Calculated properties

formula & symmetry & case & theory & remark & result & expt. \\
\hline
TiIr3O8 & C2/m & - & r²SCAN+rVV10 & doubtful: it includes the strain energy of another functional's geometry & heat of formation -1.55 eV per atom & - \\
elpasolite CLYC & Fm-3m & (110) biaxial strain, ε∥ = +1%, ε⊥ = 0 & MACE-MPA-0 (machine-learned potential) & - & E_strain 0.825 meV per atom; mean in-plane stress σ∥ (positive = tensile) 0.429 GPa & - \\
NiF2 & - & sheet & PBE & - & ⟨dNN⟩ 2.041 angstrom; thickness between the outermost atoms 1.971 angstrom; length of lattice vector a 3.097 angstrom; ⟨d⟩ from the F site to its 3 NNs 2.041 angstrom & - \\
CoNi2Cu2 & R-3m & -1.5% biaxial strain in the (0001) plane, other dimensions held & EAM (force field) & - & E_strain 6.177 meV per atom; mean in-plane stress σ∥ (positive = tensile) -6.056 GPa & - \\
beta-nickel monoaluminide & - & - & PBEsol & without LO-TO splitting & highest-frequency Γ mode without LO–TO splitting 303 cm⁻¹ & - \\
alpha-quartz SiO2 & P3221 & +2% uniaxial strain along [1-100] & AM05 & - & volume per atom 13.6 Å3/atom & unstrained SiO2 (P3221): volume = 12.57 Å³/atom (diffraction) \\
VPtTe4 & P2/m & - & PBEsol & - & mean density of states in a window of roughly ±0.2 eV centred on EF 0.597 states/eV per atom; degree of spin polarisation around EF 47.32 %; maximum local spin moment 1.564 μ_B & - \\
Ga8As7P & P3m1 & - & HSE06@PBE & - & theoretical energy band gap 1.34 eV & - \\
Ga2AlAs3 & Imm2 & (001) biaxial strain, ε∥ = +2%, ε⊥ = 0 & PBE0@PBE & - & theoretical smallest direct gap 1.904 eV & - \\
Cu2MgSiO4 & P-3m1 & at 6 GPa & PBE & - & volume per atom 10.5 Å3/atom & - \\
CdHgZn2S4 & Cm & at 6 GPa & PBE & - & volume per atom 21.3 Å3/atom & - \\
In2PSb & P3m1 & - & PBE & - & K0 45 GPa & - \\
MoSSe & P-6m2 & +3% biaxial strain in the (0001) plane, other dimensions held & LDA & - & theoretical smallest direct gap 0.619 eV & - \\
TiSiC2 & P3m1 & - & PET-OMat-S+D3(BJ) (machine-learned potential) & - & heat of formation -0.15 eV per atom & - \\
BaSrHfTiO6 & Pmmm & (100) biaxial strain, ε = +2% & PBEsol & - & hole effective mass (harmonic mean over directions) 1.334 m_0; E_strain 11.90 meV per atom; mean in-plane stress σ∥ (positive = tensile) 6.973 GPa & - \\
YPbPS & P4/mmm & -4.5% biaxial strain in the (001) plane & r²SCAN+rVV10 & - & theoretical energy band gap 0.00 eV & - \\
CaF2-type cobalt disilicide & - & - & revPBE & - & volume per atom 13.0 Å3/atom & volume = 12.87 Å³/atom (diffraction) \\
MgZn2O3 & Cm & (001) biaxial strain, ε = +0.75% & rigid-ion Morse (force field) & - & volume per atom 11.8 Å3/atom & - \\
Hf3ZrO8 & P-4m2 & +1.5% biaxial strain in the (100) plane & PET-OMat-S (machine-learned potential) & - & E_strain 3.925 meV per atom; mean in-plane stress σ∥ (positive = tensile) 3.543 GPa & - \\
Cs2TiPCl & P-6m2 & - & PET-OMat-S (machine-learned potential) & - & volume per atom 38.0 Å3/atom & - \\
MgNiO2 & R-3m & - & MACE-MPA-0 (machine-learned potential) & - & lowest q = 0 optical phonon frequency ν_opt (minus sign if imaginary) 215.2 cm⁻¹ & - \\
InAl3As4 & P-4m2 & at the lattice parameters of GaAl3As4 & GFN1-xTB (tight binding) & without LO-TO splitting & highest-frequency Γ mode without LO–TO splitting 375 cm⁻¹ & - \\
BaMgTe2O7 & Ama2 & +3% uniaxial strain along [100] & PET-OMat-S (machine-learned potential) & - & volume per atom 15.0 Å3/atom & unstrained BaMgTe2O7 (Ama2): volume = 14.04 Å³/atom (296 K, diffraction) \\
cubic BaZrO3 & Pm-3m & +2% biaxial strain in the (110) plane & AM05 & - & volume per atom 15.2 Å3/atom & unstrained BaZrO3 (Pm-3m): volume = 14.73 Å³/atom (diffraction) \\
palladium & Fd-3m & - & WC & - & mean density of states in a window of roughly ±0.2 eV centred on EF 1.702 states/eV per atom & - \\
AuAg2In & Fm-3m & - & PBE & without LO-TO splitting & highest-frequency Γ mode without LO–TO splitting 126 cm⁻¹ & - \\
HoMn4As2 & P42/mnm & - & PBE & - & length of lattice vector a 7.348 angstrom; cell parameter along the c axis 3.821 angstrom & - \\
SrCa6Sn & P4/mmm & - & SevenNet-0 (machine-learned potential) & - & lowest q = 0 optical phonon frequency ν_opt (minus sign if imaginary) 35.37 cm⁻¹ & - \\
Ni2Zn2SbAs & P4mm & -1.5% uniaxial strain parallel to [001] & r2SCAN & - & mean density of states in a window of roughly ±0.2 eV centred on EF 0.382 states/eV per atom & - \\
PdRuSi & P-62m & - & PET-OMat-S (machine-learned potential) & - & heat of formation -0.42 eV per atom & - \\
AuNi2 & I4/mmm & opposite spins on successive (110) layers & LAK & - & magnetic moment 0.00 μB per atom & - \\
Mg2MnSe3 & C2/m & (100) biaxial strain, ε = +2% & LDA & - & maximum local spin moment 4.602 μ_B & - \\